{"compound": "perovskite-type ScRh3B", "system": "compare: mixture", "method": "RPBE", "volume calculated with the RPBE functional [Å³/atom]": 14.25, "RPBE formation energy [eV atom⁻¹]": -0.755, "experiment": "volume = 13.56 Å³/atom (diffraction)"}
{"compound": "NaCaSbO4", "space_group": "P2/m, no. 10", "system": "compare: mixture", "method": "RPBE", "volume calculated with the RPBE functional [Å³/atom]": 13.74, "RPBE formation energy [eV atom⁻¹]": -1.851}
{"compound": "PdSnF8", "space_group": "Imm2, no. 44", "system": "compare: mixture", "method": "RPBE", "volume calculated with the RPBE functional [Å³/atom]": 15.24, "RPBE formation energy [eV atom⁻¹]": -1.654}
{"compound": "α-NaFeO2-type SrHfN2", "system": "compare: structure", "method": "RPBE", "volume calculated with the RPBE functional [Å³/atom]": 14.79, "RPBE formation energy [eV atom⁻¹]": -1.158}
{"compound": "GeB4O8", "space_group": "C2/c, no. 15", "system": "compare: mixture", "method": "RPBE", "volume calculated with the RPBE functional [Å³/atom]": 13.69, "RPBE formation energy [eV atom⁻¹]": -2.073}
{"compound": "Hf3GeO8", "space_group": "Pca21, no. 29", "system": "compare: mixture", "method": "RPBE", "volume calculated with the RPBE functional [Å³/atom]": 11.95, "RPBE formation energy [eV atom⁻¹]": -2.777}
{"compound": "TaNCl", "space_group": "Pmmn, no. 59", "system": "compare: mixture", "method": "RPBE", "volume calculated with the RPBE functional [Å³/atom]": 22.01, "RPBE formation energy [eV atom⁻¹]": -1.060}
{"compound": "B2 nickel monoaluminide", "system": "compare: mixture", "method": "RPBE", "volume calculated with the RPBE functional [Å³/atom]": 12.40, "RPBE formation energy [eV atom⁻¹]": -0.637, "experiment": "volume = 11.96 Å³/atom (diffraction), formation enthalpy = -120 kJ/mol (B2)"}
{"compound": "Fr2GeRnF6", "space_group": "I4/mmm, no. 139", "system": "compare: mixture", "method": "RPBE", "volume calculated with the RPBE functional [Å³/atom]": 29.78, "RPBE formation energy [eV atom⁻¹]": -2.333}
{"compound": "YFeI", "space_group": "P63/mmc", "system": "compare: elements", "method": "RPBE", "volume calculated with the RPBE functional [Å³/atom]": 31.89, "RPBE formation energy [eV atom⁻¹]": -0.691, "RPBE max. site moment [μ_B]": 1.58}
{"compound": "Cu2Mn3O8", "space_group": "C2/m, no. 12", "system": "compare: mixture", "method": "RPBE", "volume calculated with the RPBE functional [Å³/atom]": 10.71, "RPBE formation energy [eV atom⁻¹]": -1.197, "RPBE max. site moment [μ_B]": 2.46, "experiment": "volume = 10.04 Å³/atom (diffraction)"}
{"compound": "TiVC2", "space_group": "I41/amd, no. 141", "system": "compare: mixture", "method": "RPBE", "volume calculated with the RPBE functional [Å³/atom]": 9.70, "RPBE formation energy [eV atom⁻¹]": -0.583}
{"compound": "cubic caesium potassium antimonide", "system": "compare: elements", "method": "RPBE", "volume calculated with the RPBE functional [Å³/atom]": 45.44, "RPBE formation energy [eV atom⁻¹]": -0.353}
{"compound": "inverse perovskite barium lithium fluoride", "system": "compare: mixture", "method": "RPBE", "volume calculated with the RPBE functional [Å³/atom]": 13.98, "RPBE formation energy [eV atom⁻¹]": -3.356}
{"compound": "NbNTe", "space_group": "P4/nmm", "system": "compare: mixture", "method": "RPBE", "volume calculated with the RPBE functional [Å³/atom]": 24.92, "RPBE formation energy [eV atom⁻¹]": -0.465, "RPBE max. site moment [μ_B]": 0.13}
{"compound": "K2TiSiO5", "space_group": "C2/m, no. 12", "system": "compare: mixture", "method": "RPBE", "volume calculated with the RPBE functional [Å³/atom]": 19.72, "RPBE formation energy [eV atom⁻¹]": -2.486}
{"compound": "La2SeS2", "space_group": "P-3m1, no. 164", "system": "compare: structure", "method": "RPBE", "volume calculated with the RPBE functional [Å³/atom]": 29.15, "RPBE formation energy [eV atom⁻¹]": -2.093}
{"compound": "Cs3InH6", "space_group": "C2/m", "system": "compare: mixture", "method": "RPBE", "volume calculated with the RPBE functional [Å³/atom]": 25.81, "RPBE formation energy [eV atom⁻¹]": -0.010}
{"compound": "Co2RhSn", "space_group": "F-43m", "system": "compare: mixture", "method": "RPBE", "volume calculated with the RPBE functional [Å³/atom]": 14.59, "RPBE formation energy [eV atom⁻¹]": 0.010, "RPBE max. site moment [μ_B]": 1.75}
{"compound": "dihafnium sulfide", "space_group": "P63/mmc, no. 194", "system": "compare: mixture", "method": "RPBE", "volume calculated with the RPBE functional [Å³/atom]": 19.98, "RPBE formation energy [eV atom⁻¹]": -0.949}
{"compound": "ThTaN3", "space_group": "R-3c, no. 167", "system": "compare: elements", "method": "RPBE", "volume calculated with the RPBE functional [Å³/atom]": 13.43, "RPBE formation energy [eV atom⁻¹]": -1.248}
{"compound": "KOH·2H2O", "space_group": "P4mm", "system": "compare: mixture", "method": "RPBE", "volume calculated with the RPBE functional [Å³/atom]": 11.60, "RPBE formation energy [eV atom⁻¹]": -1.059, "experiment": "KOH(H2O)2 (phase not stated): formation enthalpy = -251.2 kcal/mol (298.15 K)"}